How well do first-principles methods describe RbLiP2O6 (Fdd2)?

### Volume
| source | value | notes |
|---|---|---|
| r2SCAN meta-GGA | 14.41 Å³/atom | calculated |
| measured | 14.33 Å³/atom | 296 K, diffraction |